Simulation summary

| compound | space group | measured | method | volume [Å³ per atom] |
|---|---|---|---|---|
| wurtzite tin carbide | - | - | DFT (PBEsol) | 15.8 |
| HgS (mercury sulfide) | P63mc, #186 | HgS (F-43m): volume 25.05 Å³/atom (diffraction) | PET-OMAD-S (machine-learned potential) | 25.3 |
| InGaTe5 | I-4, #82 | - | DFT (PBEsol) | 31.7 |
| KSbO3 | R-3 | volume 15.11 Å³/atom (diffraction) | SevenNet-l3i5+D3(BJ) (machine-learned potential) | 15.6 |
| Fe3Co4Ni | Amm2, #38 | - | DFT (PBEsol) | 10.7 |
| In4Sn | C2/m | - | PET-OMAD-S (machine-learned potential) | 25.8 |
| Ni2GaAs | Pmn21, #31 | - | DFT (PBE) | 13.8 |
| CoAs | Pnma | volume 13.52 Å³/atom (diffraction) | DFT (PBEsol) | 12.9 |